{"compound": "Ca4MgSe5", "space_group": "No. 166", "system": "neutral antisite Mg on the Ca sublattice (site 2 of 2), 30-atom supercell", "method": "HSE06", "calculated largest energy gap near the Fermi level [eV]": 3.097, "calculated HOMO-LUMO gap [eV]": 3.097}
{"compound": "CsC2N5", "space_group": "C2/c", "system": "Ge substituting for C (3-fold site), 25% Ge", "method": "WC", "calculated largest energy gap near the Fermi level [eV]": 2.622, "calculated HOMO-LUMO gap [eV]": 2.622}
{"compound": "ordered Mg0.5Zn0.5O", "space_group": "No. 26", "system": "neutral O vacancy defect (site 2 of 2), 32-atom supercell", "method": "r2SCAN0", "calculated largest energy gap near the Fermi level [eV]": 4.240, "calculated HOMO-LUMO gap [eV]": 4.240, "experiment": "Mg0.5Zn0.5O (alloy): band gap 4.5 eV (film, metastable solid solution)"}
{"compound": "ordered AlAs0.6Sb0.4", "space_group": "No. 8", "method": "HSE06", "calculated largest energy gap near the Fermi level [eV]": 1.328, "calculated HOMO-LUMO gap [eV]": 1.328}
{"compound": "Ca2MgSe3", "space_group": "No. 71", "system": "P substitutional on Se (site 2 of 2), on 1 of 15 sublattice sites", "method": "HSE06", "calculated largest energy gap near the Fermi level [eV]": 2.878, "calculated HOMO-LUMO gap [eV]": 0.000}
{"compound": "β-GaS", "space_group": "No. 194", "system": "Ca substitutional on Ga, on 1 of 16 sublattice sites", "method": "mTASK", "calculated largest energy gap near the Fermi level [eV]": 1.867, "calculated HOMO-LUMO gap [eV]": 1.867, "experiment": "undoped GaS (P63/mmc): band gap 2.4 eV (approximate)"}
{"compound": "Ni2SiO4", "space_group": "No. 227", "method": "DD-RSH-CAM", "calculated largest energy gap near the Fermi level [eV]": 6.185, "calculated HOMO-LUMO gap [eV]": 6.185, "largest on-site spin moment [Bohr magnetons]": 1.840, "experiment": "Ni2SiO4 (Pnma): ordered moment 2.03 μB (for Ni, 2 K, neutron powder diffraction)"}
{"compound": "CuSO4", "space_group": "No. 62", "method": "HSE06", "remark": "not the ground state; doubtful", "calculated largest energy gap near the Fermi level [eV]": 3.457}
{"compound": "Mg7ZnO8", "space_group": "Pmmm", "method": "WC", "calculated largest energy gap near the Fermi level [eV]": 3.907, "calculated HOMO-LUMO gap [eV]": 3.907}
{"compound": "ordered In0.5Ga0.5S0.75Se0.25", "space_group": "No. 160", "system": "neutral interstitial O, 32-atom supercell", "method": "r2SCAN+D4", "calculated largest energy gap near the Fermi level [eV]": 1.328, "calculated HOMO-LUMO gap [eV]": 1.328}
{"compound": "Ba10Sr5O13Br2", "space_group": "No. 1", "system": "two widely spaced dopants", "method": "PBEsol", "calculated largest energy gap near the Fermi level [eV]": 2.148, "calculated HOMO-LUMO gap [eV]": 0.000}
{"compound": "La3BiO3", "space_group": "No. 12", "system": "Hf substitutional on La (site 1 of 3), on 1 of 18 sublattice sites", "method": "r2SCAN+rVV10", "calculated largest energy gap near the Fermi level [eV]": 0.546, "calculated HOMO-LUMO gap [eV]": 0.546}
{"compound": "Na2ZnGeO4", "space_group": "Pc", "system": "N substituting for O (site 1 of 4), 1 in 16", "method": "PBEsol", "remark": "doubtful", "calculated largest energy gap near the Fermi level [eV]": 1.491}
{"compound": "Sr4RuGaO8", "space_group": "Cmmm", "system": "Na substituting for Sr (site 2 of 2), 12.5% Na", "method": "HSE06", "remark": "not the ground state", "calculated largest energy gap near the Fermi level [eV]": 0.938, "calculated HOMO-LUMO gap [eV]": 0.858, "total magnetization of the cell [Bohr magnetons]": 5, "largest on-site spin moment [Bohr magnetons]": 1.787}
{"compound": "ordered AlP0.5As0.5", "space_group": "No. 25", "method": "HSE06", "calculated largest energy gap near the Fermi level [eV]": 2.045, "calculated HOMO-LUMO gap [eV]": 2.045}
{"compound": "double perovskite Sr2YTaO6", "method": "PBE0", "calculated largest energy gap near the Fermi level [eV]": 6.279, "calculated HOMO-LUMO gap [eV]": 6.279, "experiment": "band gap 4.7 eV (powder, diffuse reflectance)"}
{"compound": "Sr2CN2ClBr", "space_group": "No. 8", "system": "I substitutional on Cl, on 1 of 6 sublattice sites", "method": "r2SCAN0", "calculated largest energy gap near the Fermi level [eV]": 6.197, "calculated HOMO-LUMO gap [eV]": 6.197}
{"compound": "Na3InCl6", "space_group": "No. 148", "method": "PBEsol", "calculated largest energy gap near the Fermi level [eV]": 3.676, "calculated HOMO-LUMO gap [eV]": 3.676}
{"compound": "SnSSe", "system": "neutral antisite S on the Se sublattice in a sheet, 24-atom supercell", "method": "HISS", "calculated largest energy gap near the Fermi level [eV]": 2.272, "calculated HOMO-LUMO gap [eV]": 2.272}
{"compound": "Mg3CdSn2O8", "space_group": "Imm2", "system": "neutral O vacancy (next to 1 Cd, 1 Mg and 2 Sn), 28-atom cell", "method": "r2SCAN", "calculated largest energy gap near the Fermi level [eV]": 1.668, "calculated HOMO-LUMO gap [eV]": 1.668}
{"compound": "YMg7C8N16", "space_group": "C2/m", "system": "close pair", "method": "HSE06", "calculated largest energy gap near the Fermi level [eV]": 4.135, "calculated HOMO-LUMO gap [eV]": 0.434}
{"compound": "ordered Mg1.5Zn0.5SnO4", "space_group": "No. 44", "system": "neutral antisite Zn on the Sn sublattice, 28-atom supercell", "method": "HSE06", "calculated largest energy gap near the Fermi level [eV]": 2.561, "calculated HOMO-LUMO gap [eV]": 0.000, "total magnetization of the cell [Bohr magnetons]": 2, "largest on-site spin moment [Bohr magnetons]": 0.311}
{"compound": "M'-type GdTaO4", "method": "revPBE0", "calculated largest energy gap near the Fermi level [eV]": 6.503, "calculated HOMO-LUMO gap [eV]": 6.503, "largest on-site spin moment [Bohr magnetons]": 6.839}
{"compound": "Sr2SeBr2", "system": "Te substitutional on Br in a sheet, on 1 of 14 sublattice sites", "method": "HSE06", "remark": "doubtful", "calculated largest energy gap near the Fermi level [eV]": 2.615}
{"compound": "La2NiPtO6", "space_group": "No. 12", "system": "Cr substitutional on Ni, on 1 of 4 sublattice sites", "method": "DD-RSH-CAM", "remark": "not the ground state", "calculated largest energy gap near the Fermi level [eV]": 2.596, "calculated HOMO-LUMO gap [eV]": 0.000, "total magnetization of the cell [Bohr magnetons]": 10}
{"compound": "HfSiO4", "space_group": "I41/amd", "system": "Na substituting for Hf, 1 in 6", "method": "r2SCAN", "calculated largest energy gap near the Fermi level [eV]": 4.634, "calculated HOMO-LUMO gap [eV]": 0.000, "experiment": "undoped HfSiO4 (amorphous): band gap 6.0 eV"}
{"compound": "KBiS2", "space_group": "No. 164", "method": "LAK", "calculated largest energy gap near the Fermi level [eV]": 1.919, "calculated HOMO-LUMO gap [eV]": 1.919, "experiment": "KBiS2 (R-3m): optical gap 1.55 eV (at room temperature, by diffuse reflectance, on a powder)"}
{"compound": "Cs2PdH2", "space_group": "No. 139", "system": "Sr substitutional on Cs, on 1 of 10 sublattice sites", "method": "HSE06", "calculated largest energy gap near the Fermi level [eV]": 1.813, "calculated HOMO-LUMO gap [eV]": 0.000}
{"compound": "ilmenite-type LiNbO3", "space_group": "No. 148", "system": "Fe substitutional on Li, on 1 of 8 sublattice sites", "method": "PBEsol", "remark": "doubtful", "calculated largest energy gap near the Fermi level [eV]": 0.853, "experiment": "undoped LiNbO3 (R3c): band gap 4.0 eV (approximate)"}
{"compound": "Ag2ZnSiO4", "space_group": "Pc", "system": "Ga substituting for Zn, 1 in 4", "method": "HSE06", "calculated largest energy gap near the Fermi level [eV]": 1.990, "calculated HOMO-LUMO gap [eV]": 0.000}
{"compound": "SrMg2Ti2O7", "space_group": "No. 44", "method": "PBEsol+U", "calculated largest energy gap near the Fermi level [eV]": 2.590, "calculated HOMO-LUMO gap [eV]": 2.590}
{"compound": "Li2O", "space_group": "No. 136", "system": "P substitutional on O, on 1 of 8 sublattice sites", "method": "SCAN", "calculated largest energy gap near the Fermi level [eV]": 1.154, "calculated HOMO-LUMO gap [eV]": 0.305, "experiment": "undoped Li2O (Fm-3m): band gap 8.0 eV"}